[RS-DDH] Bi2O2S (bismuth oxysulfide) in Pnnm, +1% uniaxial deformation along [001]: calculated smallest direct gap = 1.926 eV
[GGA-PBEsol] IrO2 (iridium oxide) in P4_2/mnm, -1% uniaxial deformation along [100] (remark: without LO-TO splitting): highest zone-center phonon frequency = 753 cm⁻¹ [measured: unstrained IrO2 (rutile, P42/mnm): highest zone-centre phonon 752 cm⁻¹ (Raman scattering)]
[PET-OMat-S (machine-learned potential)] Al3 As2 Ga2 P3 in Imm2 (remark: without LO-TO splitting): highest zone-center phonon frequency = 419 cm⁻¹
[HSE] ZnSc2SeTe3 in P1: volume = 33.8 Å³ per atom
[PBEsol+DMFT] Fe2 Ni1 Te3 in R-3c: calculated band gap = 0.00 eV
[GGA-PBEsol] SnSi2Ge3 in P3m1, -1.5% biaxial strain in the (0001) plane: lattice constant a = 3.988 Å, lattice constant c = 10.05 Å, density = 4.712 g/cm³, mean distance to the nearest neighbour = 2.438 Å, shortest distance from Si to its first shell of neighbours = 2.405 Å, longest distance from Si to its first shell of neighbours = 2.592 Å
[PBEsol+DMFT] Ni1 Pd1 Pt8 in P4/m, +0.8% (001) biaxial strain: largest lasting moment of a d shell in the paramagnet = 0.521 μB, largest instantaneous moment of a d shell = 1.054 μB, mass enhancement of the quasiparticles = 1.212
[r²SCAN-L] Ca1 Cd1 Ge1 in P4/nmm: volume = 23.7 Å³ per atom
[HSE] Ca3 Cl3 S2 Se1 Tl3 in Cm, +2% uniaxial deformation along [100]: calculated band gap = 3.23 eV
[r²SCAN] Bi1 Ga1 O3 in Cm, -1% (001) biaxial strain: volume = 12.9 Å³ per atom
[GGA-PBEsol] Bi1 K1 O6 Sn2 in P4mm (remark: without LO-TO splitting): highest zone-center phonon frequency = 737 cm⁻¹
[r²SCAN+D3(BJ)] Al3BP3Sb in Pmm2: volume = 19.8 Å³ per atom
[GGA-PBEsol] Au2 K1 P2 in I4/mmm, in the unit cell of KRh2P2: resistivity times mean free path, ρλ (along c) = 22.32 10⁻¹⁶ Ω m²
[GGA-PBEsol] Ca2IrB in R3m: resistivity at 300 K = 19.0 μΩ cm
[HISS] Ni3In in P63/mmc, -2.4% uniaxial strain along [1-100] (remark: doubtful: the cell isn't fully relaxed): calculated band gap = 0.00 eV [measured: unstrained Ni3In (P63/mmc): band gap 0 eV (a metal, no gap)]
[TPSS] ordered Hf0.5Zr0.5Re2 in F-43m: density of states within about 0.2 eV of the Fermi level = 1.087 states/eV per atom
[rMGGAC] Mg1 O3 Zn2 in I-4m2, external pressure of 15 GPa: calculated band gap = 2.18 eV [measured: Mg1 O3 Zn2 (alloy, P63mc): band gap 3.99 eV (film, optical transmission)]
[PET-MAD-S 1.6 (machine-learned potential)] Sn3Ge2CPb2 in R3m: shear modulus (Hill average) = 15.14 GPa, Young's modulus (Hill average) = 40.77 GPa, elastic constant C11 = 64.46 GPa, elastic constant C12 = 32.49 GPa, elastic constant C13 = 30.94 GPa, elastic constant C33 = 84.58 GPa
[OFR2] ordered Mg3Al0.5In0.5 in P4/mmm: density of states within about 0.2 eV of the Fermi level = 0.419 states/eV per atom
[PET-OMAD-S+D3(BJ) (machine-learned potential)] cinnabar (mercury sulfide), +1% (0001) biaxial strain: volume = 21.7 Å³ per atom [measured: unstrained HgS (P3221): volume 23.55 Å³/atom (diffraction)]
[r²SCAN] Cd2 Hg1 Te3 in Pmn2_1 (remark: without LO-TO splitting): highest zone-center phonon frequency = 150 cm⁻¹
[PBEsol+DMFT] Ga1 Ni1 Ta1 in F-43m: largest lasting moment of a d shell in the paramagnet = 0.025 μB, largest instantaneous moment of a d shell = 1.052 μB
[RPA@PBEsol] full-Heusler TaFe2Ga (remark: doubtful: it includes the strain energy of another functional's geometry): formation energy = -0.32 eV per atom
[GGA-PBEsol] Au1 Rh1 S2 in R-3m: hole mass (harmonic mean over directions) = 0.834 m_e, shear modulus (Hill average) = 34.87 GPa, Young's modulus (Hill average) = 95.48 GPa, elastic constant C11 = 149.7 GPa, elastic constant C12 = 71.10 GPa